| crystal | symmetry | case | theory | remark | result | lab value |
|---|---|---|---|---|---|---|
| Nb3CuAu2Zn6 | Cmmm | - | r²SCAN+SOC | - | volume per atom 15.2 Å³/atom | - |
| Sn2SeS3 | R-3m | - | DFT-LDA | - | ΔH_mix relative to SnSe2 (R-3m) and SnS2 (R-3m) 4.285 meV per atom | - |
| InPbI2Br | Cm | lattice parameters set to InSnI2Br values | HSE | - | calculated band gap 2.14 eV | - |
| VNb3 | P4/mmm | - | MACE-MPA-0 (machine-learned potential) | without LO-TO splitting | maximum zone-center phonon frequency (no LO-TO splitting) 226 cm^-1 | - |
| VMoSi2 | Pmm2 | - | MS1 | - | volume per atom 13.8 Å³/atom | - |
| Cs3AuSeS | R3c | - | r²SCAN+D3(BJ) | - | electron band mass 0.47 m0 | - |
| Ti2CoAl2 | I4mm | - | PBEsol+DMFT | - | largest paramagnetic-state d-shell local moment at long times 0.296 μ_B; max. instantaneous d moment 1.664 μ_B; m*/m_band 1.345 | - |
| MgCd2HgSe4 | I-42m | - | PET-MAD-S 1.6 (machine-learned potential) | - | volume per atom 28.4 Å³/atom | - |
| Ta2Co | I4/mcm | - | WC | - | DOS near EF (about ±0.4 eV) 0.929 states/eV per atom | - |
| VGeO4 | I-4 | - | HSE | - | frequency of the lowest Γ-point optical mode (negative values denote imaginary frequencies) 131.1 cm^-1 | - |
| Zn4Se3Te | Pmm2 | +1.8% shear deformation between [100] and [001] | GLLB-SC | - | calculated minimum direct band gap 1.726 eV | - |
| TaNi | P4/nmm | - | PBEsol+DMFT | - | largest paramagnetic-state d-shell local moment at long times 0.000 μ_B; max. instantaneous d moment 1.041 μ_B; m*/m_band 1.106 | - |
| chalcopyrite ZnSnAs2 | - | biaxial ε∥ = +1%, (001) plane | optPBE-vdW | - | calculated band gap 0.00 eV | unstrained ZnSnAs2 (I-42d): band gap = 0.7 eV (polycrystal, thermal gap from Arrhenius slope of high-temperature conductivity) |
| Tl2CdSnTe4 | I-42m | - | TASK | - | calculated minimum direct band gap 0.830 eV | - |
| NbSnS2Se2 | P-6m2 | under an applied pressure of 0.5 GPa | r²SCAN+D3(BJ) | - | DOS near EF (about ±0.2 eV) 0.599 states/eV per atom | - |
| Nb3Fe | Fm-3m | - | HSE | doubtful: a missing or small moment may come from starting with too little spin, or none | DOS near EF (about ±0.2 eV) 0.685 states/eV per atom; ⟨vF⟩ 4.582 10⁵ m/s | - |
| AuCuGa2O4 | P-6m2 | - | r²SCAN | - | mass per unit volume 8.402 g/cc; average nearest-neighbor distance ⟨dNN⟩ 1.949 angstrom; lattice parameter along the a axis 2.986 angstrom; c-axis lattice parameter 11.88 angstrom; mean distance between the gold site and the 2 closest atoms 2.095 angstrom | - |
| AlIn3P3As | Pm | - | r²SCAN | - | volume per atom 24.9 Å³/atom | - |
| MgAg2GeSe4 | I-4 | -0.8% uniaxial strain along [100] | DFT-LDA | - | volume per atom 24.6 Å³/atom | - |
| LiSePS | Pm | - | PET-OMAD-S (machine-learned potential) | - | Hill-averaged shear modulus GH 22.57 GPa; aggregate Young's modulus Y (VRH) 55.29 GPa; Poisson's ratio (Voigt–Reuss–Hill average) 0.225; vL (polycrystal) 4.346 km/s; transverse sound velocity vt of the polycrystalline aggregate 2.588 km/s; elastic Debye temperature θD 323.4 K | - |
| Si2GeSn | Cm | -1% uniaxial strain along [010] | r²SCAN | - | longest Si bond length in the first coordination shell 2.578 angstrom; average lateral strain 0.194 % | - |
| TiTaP | Pmmn | lattice parameters set to TiVP values | r²SCAN | - | DOS near EF (about ±0.2 eV) 0.444 states/eV per atom | - |
| IrAg2CuAl4 | P3m1 | +0.8% uniaxial strain along [11-20] | PET-MAD-S 1.6 (machine-learned potential) | - | volume per atom 15.7 Å³/atom | - |
| Pb3SnS4 | R-3m | biaxial ε∥ = -1.2%, (0001) plane | GGA-PBEsol | - | frequency of the lowest Γ-point optical mode (negative values denote imaginary frequencies) 40.85 cm^-1 | - |
| ZnSnF6 | R-3 | +3% biaxial strain in the (0001) plane | PET-OMat-S (machine-learned potential) | - | volume per atom 15.2 Å³/atom | unstrained ZnSnF6 (R-3): volume = 13.55 Å³/atom (diffraction) |
| SrMgSi | P42/mmc | - | r²SCAN | - | formation energy -0.13 eV/atom | - |
| BaSr3CaO5 | Cm | - | r²SCAN | - | mass per unit volume 4.994 g/cc; average nearest-neighbor distance ⟨dNN⟩ 2.496 angstrom; lattice parameter along the a axis 12.17 angstrom; unit cell dimension b 3.638 angstrom; c-axis lattice parameter 8.980 angstrom; conventional-cell β 119.5 deg | - |
| Sc4Al2CN | P-3m1 | - | PET-MAD-S 1.6 (machine-learned potential) | - | single-crystal elastic constant C44 56.34 GPa; Poisson's ratio (Voigt–Reuss–Hill average) 0.220; vL (polycrystal) 7.274 km/s; transverse sound velocity vt of the polycrystalline aggregate 4.359 km/s; elastic Debye temperature θD 560.8 K | - |
| KGeP | R3m | - | PBEsol+D3(BJ) | doubtful: it includes the strain energy of another functional's geometry | formation energy -0.33 eV/atom | - |
| BeZn3S3Se | R3m | - | GGA-PBEsol | - | electron band mass 0.18 m0 | - |
| RuCoNiAl3 | P4mm | +1% biaxial strain in the (001) plane | r²SCAN | doubtful | c-axis unscreened plasma energy 3.475 eV | - |
| Ca2RhAgGa | Imm2 | - | MACE-MPA-0 (machine-learned potential) | - | B0 52 GPa | - |